First-principles data

formula; space group; case; method; result; experiment
fcc La; Fm-3m; -; DFT-PBEsol; "density of states within about 0.2 eV of the Fermi level 1.946 states/eV per atom; mean Fermi velocity 3.930 10⁵ m/s; Drude plasma energy (mean over directions) 5.318 eV; resistivity times mean free path, ρλ (mean over directions) 7.883 10⁻¹⁶ Ω m²"; -
Al5C3N; P63/mmc; -; DFT-PBE; hole mass (harmonic mean over directions) 0.692 m_e; -
C15 Mo2Zr; Fd-3m; +0.8% biaxial strain in the (001) plane; DFT-PBEsol; volume 18 Å³/atom; unstrained Mo2Zr (Fd-3m): volume = 18.36 Å³/atom (diffraction)
ordered InAs0.5Sb0.5; P3m1; -; DFT-PBEsol; energy of formation -0.1 eV/atom; -